Benchmark for Cs2AgVS4 (Fddd)

Volume: measured: 30.87 Å³/atom (diffraction) | calculated: SCAN 31.2 Å³/atom; HSE06+D3 29.1 Å³/atom; revPBE+D3 30.59 Å³/atom; LDA 27.96 Å³/atom; r²SCAN 31.64 Å³/atom; RPBE 36.14 Å³/atom; PBE 32.76 Å³/atom; PBEsol 29.88 Å³/atom; AM05 31.47 Å³/atom; optB88-vdW 30.54 Å³/atom; vdW-DF2 33.71 Å³/atom; B3LYP 34.75 Å³/atom; HSEsol 30.28 Å³/atom; HSE06 32.29 Å³/atom